| crystal | space group | system | functional | remark | result | observed |
|---|---|---|---|---|---|---|
| ordered Hf₀.₆Ti₀.₄N | No. 12 | biaxially strained by -0.75% in the (100) plane | r²SCAN | - | average DOS within approximately ±0.2 eV of the Fermi level 0.381 states/eV per atom | - |
| CoFe | No. 166 | - | PW91 | - | average DOS within approximately ±0.2 eV of the Fermi level 1.228 states/eV per atom; Fermi velocity averaged over the Fermi surface 2.754 10⁵ m/s; electron spin polarization in an energy window around E_F -32.48 %; largest single-site spin moment (m_max) 2.409 μ_B | Fe0.5Co0.5 (alloy): ordered moment 2.9 μB (for Fe, neutron diffraction) |
| Nb3Sb | Pm-3n | +1.6% uniaxial strain along [001] | PBE | doubtful | average DOS within approximately ±0.2 eV of the Fermi level 0.494 states/eV per atom | - |
| Ba₂FeNbO₆ (barium iron niobate) | No. 123 | under biaxial strain of +3% in the (001) plane, other dimensions fixed | PBEsol | not the ground state | average DOS within approximately ±0.2 eV of the Fermi level 0.249 states/eV per atom; electron spin polarization in an energy window around E_F -42.54 %; largest single-site spin moment (m_max) 3.549 μ_B; elastic strain energy 24.05 meV/atom; mean in-plane stress (negative in compression) 9.776 GPa | - |
| MnP-type iron arsenide | - | biaxially strained by +1.6% in the (001) plane | LDA | doubtful | average DOS within approximately ±0.2 eV of the Fermi level 0.351 states/eV per atom | - |
| PtCoFe₂ | No. 71 | - | PBE | - | average DOS within approximately ±0.2 eV of the Fermi level 0.955 states/eV per atom; Fermi velocity averaged over the Fermi surface 2.867 10⁵ m/s; electron spin polarization in an energy window around E_F -69.96 %; largest single-site spin moment (m_max) 2.813 μ_B | - |
| WAsBr | P-6m2 | at 3 GPa | PBE+D3(BJ) | - | average DOS within approximately ±0.2 eV of the Fermi level 0.723 states/eV per atom | - |
| ordered W₀.₅Mo₀.₅N | No. 164 | +3% strain along [0001], no Poisson relaxation | PBEsol | - | average DOS within approximately ±0.2 eV of the Fermi level 0.488 states/eV per atom; Fermi velocity averaged over the Fermi surface 6.905 10⁵ m/s | - |
| ordered PbSi₀.₅Ge₁.₅ | No. 8 | ε_[001] = +2.4%, uniaxial | LDA | - | average DOS within approximately ±0.2 eV of the Fermi level 0.071 states/eV per atom; elastic strain energy 3.224 meV/atom; stress along the uniaxial loading direction (positive for tension) 1.638 GPa | - |
| Ta₃ZrN₄ | No. 166 | at 2 GPa | PBE | - | average DOS within approximately ±0.2 eV of the Fermi level 0.410 states/eV per atom | - |
| α-Sn | Fd-3m | - | PBEsol | - | average DOS within approximately ±0.2 eV of the Fermi level 0.069 states/eV per atom; G_VRH 21.76 GPa; E_Hill 55.73 GPa; c11 62.71 GPa; c12 32.07 GPa; c44 27.54 GPa | C11 69.1 GPa (α (diamond cubic)), C12 29 GPa (diamond), C44 36.2 GPa (gray tin, 300 K); Sn (I41/amd): shear modulus 17.2 GPa, Young's modulus 55 GPa (polycrystal, rolled) |
| Nb₂TaHfN₄ | No. 166 | - | LDA | - | average DOS within approximately ±0.2 eV of the Fermi level 0.375 states/eV per atom | - |
| NiLuC₂ | No. 38 | - | PBEsol | - | average DOS within approximately ±0.2 eV of the Fermi level 0.275 states/eV per atom; Fermi velocity averaged over the Fermi surface 3.904 10⁵ m/s; Drude plasma energy ħω_p averaged over directions 3.297 eV; ρ_0λ averaged over transport directions 20.45 10⁻¹⁶ Ω m² | - |
| RuSnBa₂O₆ | No. 123 | - | PBE | - | average DOS within approximately ±0.2 eV of the Fermi level 0.309 states/eV per atom; electron spin polarization in an energy window around E_F -64.79 %; largest single-site spin moment (m_max) 1.514 μ_B | - |
| MnCo2 | P-3m1 | +1% uniaxial strain along [1-100] | LDA | - | average DOS within approximately ±0.2 eV of the Fermi level 1.578 states/eV per atom; Fermi velocity averaged over the Fermi surface 2.812 10⁵ m/s; elastic strain energy 1.413 meV/atom; stress along the uniaxial loading direction (positive for tension) 4.491 GPa | - |
| ordered Hf₀.₅Ti₀.₅IrSi₂ | No. 6 | biaxially strained by +2% in the (001) plane | optB88-vdW | - | average DOS within approximately ±0.2 eV of the Fermi level 0.553 states/eV per atom | - |
| GeSi₃C₃Sn | No. 156 | biaxially strained by +2.4% in the (112̄0) plane | PBE+D3 | - | average DOS within approximately ±0.2 eV of the Fermi level 0.157 states/eV per atom | - |
| ordered AuAsS₁.₅Te₀.₅Se | No. 8 | - | PBE+rVV10L | - | average DOS within approximately ±0.2 eV of the Fermi level 0.371 states/eV per atom | - |
| bcc cobalt | - | - | PBE | - | average DOS within approximately ±0.2 eV of the Fermi level 1.502 states/eV per atom; Fermi velocity averaged over the Fermi surface 3.203 10⁵ m/s; electron spin polarization in an energy window around E_F -80.53 %; largest single-site spin moment (m_max) 1.765 μ_B | Co (Im-3m): ordered moment 1.7 μB (film, for Co) |
| BaPt5 | P6/mmm | -0.5% biaxial strain in the (11-20) plane | AM05 | - | average DOS within approximately ±0.2 eV of the Fermi level 0.617 states/eV per atom | - |
| TiZrHfN₃ | No. 156 | ε_[0001] = -0.5%, uniaxial | LAK | - | average DOS within approximately ±0.2 eV of the Fermi level 0.342 states/eV per atom | - |
| ordered W₀.₅Mo₀.₅Si₂ | No. 65 | - | PBE | - | average DOS within approximately ±0.2 eV of the Fermi level 0.081 states/eV per atom | - |
| GaIn₂PAs₂ | No. 71 | at 4 GPa | PBE | - | average DOS within approximately ±0.2 eV of the Fermi level 0.503 states/eV per atom | - |
| V₃Sb₂ | No. 166 | biaxially strained by -1% in the (0001) plane | PBE | - | average DOS within approximately ±0.2 eV of the Fermi level 0.839 states/eV per atom; elastic strain energy 3.249 meV/atom; mean in-plane stress (negative in compression) -2.903 GPa | - |
| Cd₂Na₄CS₂ | No. 123 | - | LDA | - | average DOS within approximately ±0.2 eV of the Fermi level 0.383 states/eV per atom | - |
| SnSiGe2 | R3m | +1% biaxial strain in the (10-10) plane | PW91 | - | average DOS within approximately ±0.2 eV of the Fermi level 0.044 states/eV per atom | - |
| TiCuAg₂ | No. 123 | at 16 GPa | LDA | - | average DOS within approximately ±0.2 eV of the Fermi level 1.432 states/eV per atom; Fermi velocity averaged over the Fermi surface 2.047 10⁵ m/s; electron spin polarization in an energy window around E_F 33.75 %; largest single-site spin moment (m_max) 0.734 μ_B | - |
| ordered ReS₁.₅Se₀.₅ | No. 156 | - | PBEsol | - | average DOS within approximately ±0.2 eV of the Fermi level 0.770 states/eV per atom | - |
| NbTa₂C₃ | No. 189 | using the Ta₂NbN₃ cell parameters | r²SCAN | - | average DOS within approximately ±0.2 eV of the Fermi level 0.583 states/eV per atom | - |
| Cd₂Th | No. 191 | - | PBEsol | doubtful | average DOS within approximately ±0.2 eV of the Fermi level 0.833 states/eV per atom; Fermi velocity averaged over the Fermi surface 4.349 10⁵ m/s | - |
| Mg3CuO4 | Pm-3m | +1% biaxial strain in the (001) plane | LDA | - | average DOS within approximately ±0.2 eV of the Fermi level 0.172 states/eV per atom | - |
| WNbCSi | No. 123 | - | LDA (VWN) | - | average DOS within approximately ±0.2 eV of the Fermi level 0.605 states/eV per atom; Fermi velocity averaged over the Fermi surface 5.339 10⁵ m/s | - |